Simulation summary

[r²SCAN+rVV10] La6BiAs3P2 (C2/m): V/N = 29.9 Å³/atom
[DFT (r2SCAN)] Y3Ga2Sn3 (Cmcm): V/N = 24.1 Å³/atom
[r²SCAN+rVV10] C4H6N2O (No. 15): V/N = 8.7 Å³/atom; vs experimental value: volume = 9.17 Å³/atom (100 K, diffraction)
[r²SCAN+rVV10] CH3Cl3Te (No. 14): V/N = 18.4 Å³/atom; vs experimental value: volume = 18.84 Å³/atom (diffraction)
[DFT (r2SCAN)] BaIrO3 (No. 63): V/N = 13.5 Å³/atom; vs experimental value: BaIrO3 (Pm-3m): volume = 13.79 Å³/atom (diffraction)
[DFT (r2SCAN)] Ba2Ga3Al4Ge (P-4m2): V/N = 22.8 Å³/atom
[DFT (r2SCAN)] LiYOTe (No. 129): V/N = 19.4 Å³/atom
[DFT (r2SCAN)] SrLaPd4Ge4 (No. 123): V/N = 19.7 Å³/atom